Calculated properties

formula  space group  theory  remark  result  lab value
AgMnF3  I4/mcm  r2SCAN+U  -  computed minimum direct band gap 1.39 eV  -
hexagonal CdPb<sub>2</sub>F<sub>6</sub>  P-62m  HSE06  -  computed minimum direct band gap 4.27 eV  -
cubic FeLi<sub>4</sub>H<sub>6</sub>  Im-3m  HSE06  -  computed minimum direct band gap 4.07 eV  -
EuIr4In2Ge4  I-42m  r²SCAN  -  computed minimum direct band gap 0.24 eV  -
monoclinic TaBiRa<sub>2</sub>O<sub>6</sub>  C2  HSE06  -  computed minimum direct band gap 3.22 eV; D<sub>calc</sub> 9.43 g/cm^3; decomposition energy (negative if stable) 25 meV atom⁻¹  -
monoclinic BeLiN  P2<sub>1</sub>/c  r2SCAN+rVV10  -  computed minimum direct band gap 3.42 eV  -
SnIBr  Pnma  HSE06  -  computed minimum direct band gap 3.07 eV  -
rhombohedral CoTlCl<sub>3</sub>  R-3c  HSE06  -  computed minimum direct band gap 4.11 eV; D<sub>calc</sub> 5.15 g/cm^3  -
tetragonal CaIF  P4/nmm  HSE06  -  computed minimum direct band gap 5.35 eV  -
orthorhombic MnLi<sub>2</sub>F<sub>4</sub>  Pmn2<sub>1</sub>  GGA-PBE  -  computed minimum direct band gap 2.88 eV  -
Pb2ZrSnO6  R3  r2SCANh  -  computed minimum direct band gap 4.10 eV; D<sub>calc</sub> 8.55 g/cm^3  -
tetragonal TlAsO<sub>4</sub>  I4<sub>1</sub>/a  r2SCANh  -  computed minimum direct band gap 1.77 eV; D<sub>calc</sub> 8.20 g/cm^3; decomposition energy (negative if stable) -20 meV atom⁻¹  -
cubic Bi<sub>2</sub>Ba<sub>6</sub>AsN  Fm-3m  HSE06  -  computed minimum direct band gap 0.80 eV  -
RbZnPO4  P21  r²SCAN  -  computed minimum direct band gap 4.49 eV  -
rhombohedral TcMnBr<sub>6</sub>  R3  r²SCAN  -  computed minimum direct band gap 1.11 eV  -
orthorhombic MnLi<sub>2</sub>O<sub>2</sub>  I2<sub>1</sub>2<sub>1</sub>2<sub>1</sub>  HSE06  -  computed minimum direct band gap 3.74 eV; D<sub>calc</sub> 3.29 g/cm^3  -
Cs2RbAu3  P-3m1  HSE06  -  computed minimum direct band gap 2.54 eV  -
calcite CaCO<sub>3</sub>  -  HSE06  -  computed minimum direct band gap 7.33 eV  -
triclinic WInO<sub>4</sub>  P-1  HSE06  -  computed minimum direct band gap 1.70 eV  -
tetragonal AgNaRb<sub>2</sub>Br<sub>6</sub>  I4/m  HSE06  -  computed minimum direct band gap 1.04 eV  -
tetragonal MoMnO<sub>4</sub>  I4<sub>1</sub>/a  r2SCAN+U+rVV10  -  computed minimum direct band gap 2.45 eV  -
monoclinic SmLiO<sub>2</sub>  C2/m  HSE06  4f levels left out  computed minimum direct band gap 3.93 eV  -
rhombohedral CrAgSe<sub>2</sub>  R-3m  r2SCAN+rVV10  -  computed minimum direct band gap 1.03 eV  CrAgSe2 (R3m): smallest direct gap = 0.84 eV (film, 100 nm, optical absorption edge)
monoclinic PdICl  P2<sub>1</sub>/c  HSE06  -  computed minimum direct band gap 1.78 eV  -
monoclinic Hg<sub>3</sub>Tl<sub>2</sub>Se<sub>3</sub>S  C2  HSE06  -  computed minimum direct band gap 2.07 eV  -
orthorhombic BaB<sub>2</sub>O<sub>3</sub>F<sub>2</sub>  Pnc2  GGA-PBE  -  computed minimum direct band gap 6.87 eV  -
orthorhombic NbLu<sub>2</sub>LiO<sub>6</sub>  Pmn2<sub>1</sub>  HSE06  -  computed minimum direct band gap 5.15 eV  -
tetragonal Lu<sub>2</sub>Ge<sub>2</sub>O<sub>7</sub>  -  HSE06  -  computed minimum direct band gap 5.65 eV; D<sub>calc</sub> 7.24 g/cm^3; decomposition energy (negative if stable) -19 meV atom⁻¹  -
monoclinic InSe  C2/m  HSE06  -  computed minimum direct band gap 1.79 eV  InSe (rhombohedral, R3m): smallest direct gap = 1.35 eV
Ca2Al2(B2O5)(BO3)2  C2/c  r²SCAN  -  computed minimum direct band gap 5.90 eV  -
triclinic GeSbH<sub>4</sub>Cl<sub>3</sub>  P1  r2SCAN+D4  -  computed minimum direct band gap 3.51 eV  -
trigonal CeCs<sub>2</sub>Cl<sub>6</sub>  P-3m1  HSE06  -  computed minimum direct band gap 3.21 eV  -